MgSe [R3m, no. 160], +3% uniaxial strain along [1-100] by PBEsol+D3(BJ) => cell volume per atom 26.2 Å³/atom
ScGe [P21/m, no. 11] by PET-OMAD-S (machine-learned potential) => cell volume per atom 18.5 Å³/atom
chalcopyrite CuGaSe2, at 0.5 GPa by PET-OMAD-S (machine-learned potential) => cell volume per atom 21.3 Å³/atom; vs lab value: CuGaSe2 (I-42d) at ambient pressure: volume 21.76 Å³/atom (293 K, diffraction)
TiTaNiAu [P4mm, no. 99] by LAK => cell volume per atom 16.1 Å³/atom
AlAs [P4/nmm, no. 129] by r2SCAN+rVV10 => cell volume per atom 22.9 Å³/atom; vs lab value: AlAs (F-43m): volume 22.67 Å³/atom (diffraction)
InAlPAs [Pmm2], +3% biaxial strain in the (001) plane by r²SCAN => cell volume per atom 24.8 Å³/atom
ZrAuCu [P-6m2, no. 187] by AM05+SOC => cell volume per atom 16.4 Å³/atom
Zn5Cu4 [I4/mmm, no. 139], at 8 GPa by GGA-PBEsol => cell volume per atom 11.8 Å³/atom
Ir3Ga [Cmmm, no. 65] by PET-MAD-S 1.6 (machine-learned potential) => cell volume per atom 14.2 Å³/atom
B2NP [I-42d, no. 122], at 1.5 GPa by GFN1-xTB (tight binding) => cell volume per atom 8.6 Å³/atom
Pd8Te [I4/mmm] by GFN1-xTB (tight binding) => cell volume per atom 15.7 Å³/atom
Hf3ZrGe4Sb4 [I4mm], at 3 GPa by GGA-PBEsol => cell volume per atom 19.8 Å³/atom
Mg4STe3 [Cm], +1% biaxial strain in the (001) plane by DFT-LDA => cell volume per atom 30.2 Å³/atom
InAl2BN4 [P-42m, no. 111], at 2.5 GPa by r²SCAN => cell volume per atom 10.1 Å³/atom
GaSb [Cmc21, no. 36] by GGA-PBEsol => cell volume per atom 28.5 Å³/atom
Cs2TiTeO6 [Fm-3m, no. 225] by GGA-PBEsol => cell volume per atom 13.4 Å³/atom